Calculated properties

ordered CaZr₀.₅Ti₀.₅O₃ [P4/mmm] | GGA-PBE | V/N 13.0 Å³ per atom
LaLuO3 [P3m1], +0.75% biaxial strain in the (0001) plane | GGA-PBEsol | V/N 14.2 Å³ per atom
CoPd [R3̄m], at 1.5 GPa | SevenNet-0 (machine-learned potential) | V/N 13.3 Å³ per atom
ordered InGa₀.₅Al₀.₅O₃ [R3], +1% biaxial strain in the (11-20) plane | MACE-MPA-0 (machine-learned potential) | V/N 11.3 Å³ per atom
BaNi₂GeAs [Cm] | GGA-PBEsol | V/N 19.5 Å³ per atom
HfPd₂ [I4/mmm], +2.4% biaxial strain in the (001) plane | PET-OMAD-S (machine-learned potential) | V/N 16.9 Å³ per atom
PbSe₂O₅ (lead diselenite) [P2₁/c], -1.5% uniaxial strain along [010] | r²SCAN | V/N 15.8 Å³ per atom; vs observed: unstrained PbSe2O5 (P21/c): volume = 15.58 Å³/atom (295 K, diffraction)
CrMoC2 [R-3m] | GGA-PBEsol | V/N 9.3 Å³ per atom
Hf₂VWMn₄ [R3̄m] | PET-OMat-S (machine-learned potential) | V/N 14.1 Å³ per atom
BaHg2As2 [I4/mmm], -1.2% uniaxial strain along [110] | WC | V/N 24.9 Å³ per atom
NaLiNb2O6 [R3], +0.75% biaxial strain in the (11-20) plane | GGA-PBEsol | V/N 11.5 Å³ per atom
GeSiC2 [P-6m2], at 8 GPa | GFN1-xTB (tight binding) | V/N 13.7 Å³ per atom